{"formula": "W2TiIrO8", "sg": "Cmm2, #35", "xc": "DFT-r2SCAN", "D(E) averaged from about 0.4 eV below to about 0.4 eV above E_F [states/eV per atom]": 0.334}
{"formula": "3R-MoS2", "sg": "R3m", "xc": "MACE-MPA-0+D3(BJ) (machine-learned potential)", "mean atomic volume [A^3/atom]": 17.5, "experiment": "volume = 17.61 Å³/atom (diffraction)"}
{"formula": "indium nitride", "xc": "BLYP", "mean atomic volume [A^3/atom]": 17.2, "experiment": "volume = 15.39 Å³/atom (diffraction)"}
{"formula": "TaReSe3Te", "sg": "P3m1", "xc": "rev-vdW-DF2", "density [g/cm^3]": 9.020, "mean distance to the closest neighbouring atom [Å]": 2.599, "unit-cell parameter a [Å]": 3.480, "cell parameter along the c axis [Å]": 12.84, "average distance from the Re site to its 6 nearest neighbors [Å]": 2.541}
{"formula": "LuTiCo11", "sg": "Imm2, #44", "xc": "DFT-PBE", "unit-cell parameter a [Å]": 4.656, "lattice constant b [Å]": 8.293, "cell parameter along the c axis [Å]": 8.278}
{"formula": "ordered Sr0.5Ba0.5ZrO3", "sg": "P4/mmm, #123", "xc": "MACE-MPA-0 (machine-learned potential)", "mean atomic volume [A^3/atom]": 15.1}
{"formula": "MnFeCoSn", "sg": "F-43m, #216", "xc": "PET-OMat-S (machine-learned potential)", "mean atomic volume [A^3/atom]": 13.2}
{"formula": "LiTaO3", "sg": "R-3c", "case": "at 4 GPa", "xc": "DFT-PBEsol", "unit-cell parameter a [Å]": 5.142, "cell parameter along the c axis [Å]": 13.57, "density [g/cm^3]": 7.566, "mean distance to the closest neighbouring atom [Å]": 1.936, "distance from lithium to the closest atom in its first coordination shell [Å]": 1.927, "distance from Li to its farthest first-shell neighbor [Å]": 1.927, "experiment": "LiTaO3 (R3c) at ambient pressure: density = 7.456 g/cm³ (single crystal, congruent composition); LiTaO3 (trigonal, R-3c) at ambient pressure: a = 5.22, c = 13.763 Å"}
{"formula": "BaMgPt6O8", "sg": "Pm-3", "xc": "MACE-MPA-0 (machine-learned potential)", "incompressibility [GPa]": 179}
{"formula": "PbTiCSn", "sg": "P3m1, #156", "xc": "DFT-PBEsol", "mean atomic volume [A^3/atom]": 20.8}
{"formula": "Al4TeSe2S", "sg": "P3m1", "case": "-1.6% uniaxial strain along [1-100]", "xc": "SevenNet-l3i5+D3(BJ) (machine-learned potential)", "mean atomic volume [A^3/atom]": 25.8}
{"formula": "indium monotelluride", "sg": "R3m, #160", "xc": "PBE+D3(BJ)", "enthalpy of formation [eV atom⁻¹]": -0.27, "experiment": "InTe (I4/mcm): formation enthalpy = -71.2 kJ/mol (298.15 K, direct synthesis in a calorimetric bomb)"}
{"formula": "Zn3PbSn2P6", "sg": "P-4m2", "case": "-1.2% biaxial strain in the (100) plane", "xc": "SevenNet-l3i5 (machine-learned potential)", "energy relative to the unstrained structure [meV/atom]": 2.443, "average in-plane stress (σ_xx + σ_yy)/2 (tensile > 0) [GPa]": -1.373}
{"formula": "ordered Hf0.75Zr0.25N", "sg": "C2/m, #12", "case": "uniaxial strain ε = +1.5% along [010]", "xc": "DFT-r2SCAN", "distance from N to its farthest first-shell neighbor [Å]": 2.319, "mean ε_trans [%]": -0.416}
{"formula": "SbScSe2Te", "sg": "R3m, #160", "xc": "DFT (LDA)", "remark": "doubtful: it includes the strain energy of another functional's geometry", "enthalpy of formation [eV atom⁻¹]": -0.83}
{"formula": "ordered Sc0.5In0.25Al0.25N", "sg": "P2/m, #10", "case": "uniaxial strain ε = +2.25% along [001]", "xc": "DFT-HSE06", "calculated minimum direct energy gap [eV]": 2.655}
{"formula": "ZrScInC", "sg": "P-6m2, #187", "xc": "DFT-r2SCAN", "D(E) averaged from about 0.2 eV below to about 0.2 eV above E_F [states/eV per atom]": 0.546}
{"formula": "L10 NiFe", "sg": "P4/mmm", "case": "at 5 GPa", "xc": "DFT-PBE", "mean atomic volume [A^3/atom]": 11.1, "experiment": "NiFe (P4/mmm) at ambient pressure: volume = 11.49 Å³/atom (diffraction)"}
{"formula": "Zr5HfN6", "sg": "Pmmm, #47", "xc": "PET-OMat-S (machine-learned potential)", "remark": "without LO-TO splitting", "top zone-centre optical mode [1/cm]": 498}
{"formula": "HfMoO5", "sg": "Pm, #6", "case": "-0.75% equibiaxial strain in (001)", "xc": "DFT-PBEsol", "remark": "doubtful", "conduction-band effective mass [m0]": 0.73}
{"formula": "RuCuAl4", "sg": "P4/nmm, #129", "xc": "DFT-PBEsol", "D(E) averaged from about 0.4 eV below to about 0.4 eV above E_F [states/eV per atom]": 0.421}
{"formula": "Mg14ZnIn", "sg": "Amm2, #38", "xc": "DFT-PBE", "density [g/cm^3]": 2.423, "mean distance to the closest neighbouring atom [Å]": 3.104, "unit-cell parameter a [Å]": 10.18, "lattice constant b [Å]": 6.371, "cell parameter along the c axis [Å]": 11.00, "average distance from the In site to its 12 nearest neighbors [Å]": 3.147}
{"formula": "NbMoS3Se", "case": "atomically thin sheet, both in-plane lattice constants changed by -1%", "xc": "DFT (LDA)", "D(E) averaged from about 0.2 eV below to about 0.2 eV above E_F [states/eV per atom]": 0.622}
{"formula": "ordered ZnSe0.75Te0.25", "sg": "P3m1, #156", "xc": "Stillinger-Weber (force field)", "mean atomic volume [A^3/atom]": 24.3}